Ti3Ga4 (I4/mmm) / DFT (PBEsol) / ΔEf -0.46 eV/atom
LaRh6As4 (P-6m2) / DFT (r2SCAN) / average volume per atom 15.9 Å3/atom
Li3Mn2Fe3O8 (Pc) / DFT (r2SCAN) / net magnetic moment μ 0.31 Bohr magnetons per atom
A15 V3Ge (Pm-3n) / DFT (PBE) / ΔEf -0.34 eV/atom [expt.: formation enthalpy = -141.2 kJ/mol (cubic, 298 K)]
W3OsB2 (Fmm2) / DFT (r2SCAN) / rigidity modulus 168.6 GPa / modulus of elasticity in tension 438 GPa
Hg2CdSe3 (Imm2) / hybrid DFT (HSE06) / calculated smallest direct gap 0.36 eV
La2CoMoO6 (P2_1/c) / r2SCAN+U / ΔEf -2.83 eV/atom
Tl2CuTaSe4 (Fddd) / r2SCAN+rVV10 / ΔEf -0.62 eV/atom
RbOH (Cmcm) / DFT (r2SCAN) / ΔEf -1.39 eV/atom [expt.: RbOH (orthorhombic): formation enthalpy = -413 kJ/mol (298 K)]
Th2MnSi2 (P4/mbm) / DFT (r2SCAN) / ΔEf -0.57 eV/atom
SmNiBi (F-43m) / DFT (r2SCAN) / calculated density 9.98 g cm⁻³ / energy relative to competing phases 24 meV atom⁻¹
Cs4Sn3I2Br10 (Cm) / hybrid DFT (HSE06) / calculated smallest direct gap 0.95 eV
CsPbLuF6 (P-1) / DFT (PBE) / ΔEf -3.17 eV/atom
RbSrAlF6 (P3m1) / hybrid DFT (HSE06) / ΔEf -3.64 eV/atom
YMg2NbO6 (R3) / DFT (r2SCAN) / calculated density 4.67 g cm⁻³ / energy relative to competing phases 79 meV atom⁻¹ / cohesive energy (E_coh) 6.29 eV/atom
Ba2Al4GeSi3 (P4mm) / DFT (r2SCAN) / ΔEf -0.39 eV/atom
HgIBr (Pca2_1) / r2SCAN+D4 / ΔEf -0.45 eV/atom
FeBrCl2 (C2/m) / r2SCAN+U / net magnetic moment μ 0.00 Bohr magnetons per atom
LaCoAl2 (Cmcm) / DFT (r2SCAN) / average volume per atom 19.0 Å3/atom
KNaCd2P2 (Pnnm) / DFT (r2SCAN) / average volume per atom 25.5 Å3/atom
Li2CrMoO4 (Imma) / r2SCAN+U / net magnetic moment μ 0.00 Bohr magnetons per atom
LiTi2C (P6_3/mmc) / DFT (r2SCAN) / ΔEf -0.42 eV/atom
Ba4Mg3(CO3)6(C2O4) (C2) / PBE0 / calculated smallest direct gap 6.27 eV / calculated density 3.81 g cm⁻³ / energy relative to competing phases 32 meV atom⁻¹
Sr2BeTeO6 (Fm-3m) / DFT (r2SCAN) / calculated density 5.99 g cm⁻³ / energy relative to competing phases 151 meV atom⁻¹ / cohesive energy (E_coh) 4.98 eV/atom
rock-salt RbF (Fm-3m) / DFT (r2SCAN) / ΔEf -2.87 eV/atom [expt.: formation enthalpy = -558 kJ/mol (298 K, thermochemical tables)]
orthorhombic antiperovskite Ca3GeO (Pnma) / DFT (r2SCAN) / ΔEf -1.74 eV/atom
Be11C4N2 (I4/mmm) / DFT (r2SCAN) / calculated smallest direct gap 2.13 eV
Na2MnWO6 (Fm-3m) / DFT (r2SCAN) / calculated density 5.92 g cm⁻³ / energy relative to competing phases 62 meV atom⁻¹ / cohesive energy (E_coh) 5.22 eV/atom
CsRbFe2Te4 (P2/c) / r2SCAN+rVV10 / ΔEf -0.65 eV/atom
Nb5Al4C5N4 (R3m) / DFT (r2SCAN) / calculated density 5.77 g cm⁻³ / energy relative to competing phases 98 meV atom⁻¹ / cohesive energy (E_coh) 6.75 eV/atom / N(EF) 0.26 per eV per atom
PbCuNiF6 (P2_1) / DFT (r2SCAN) / largest local moment 1.67 μB / saturation magnetization 0.00 T / E(lowest non-FM order) − E(FM) -53 meV per magnetic atom
AgBiS2 (Fd-3m) / DFT (PBE) / ΔEf -0.23 eV/atom [expt.: AgBiS2 (phase not stated): formation enthalpy = -118.6 kJ/mol (298 K, EMF)]